SevenNet-l3i5 (machine-learned potential) run on hexagonal Pt₂Al (P6₃/mmc) finished: volume per atom = 15.1 Å³ per atom
HSE06@PBE run on monoclinic Si₇Ge (Cm) finished: calculated bandgap energy = 0.90 eV
GGA-PBEsol run on tetragonal Ba₂SbTaO₆ (P4/mmm) finished: elastic stiffness coefficient c33 = 205.5 GPa, elastic stiffness coefficient c44 = 47.37 GPa
GGA-PBE run on monoclinic TiVO₄ (C2/c) finished: formation energy = -2.66 eV per atom
WC run on rock salt scandium arsenide (Fm3̄m) finished: calculated bandgap energy = 0.00 eV [experiment: band gap = 0 eV (metallic, no gap)]
GGA-PBEsol run on Zr5C2N3 (R-3m) finished: formation energy = -1.59 eV per atom
PET-OMAD-S (machine-learned potential) run on Sc4In3N7 (R-3m), +2% biaxial strain in the (0001) plane finished: total energy per atom referenced to zero strain = 11.87 meV/atom, average in-plane stress (tensile positive) = 7.838 GPa
DFT-LDA run on tetragonal Mg₂SnSiN₄ (I4̄), -3% equibiaxial strain in (100) finished: calculated bandgap energy = 2.46 eV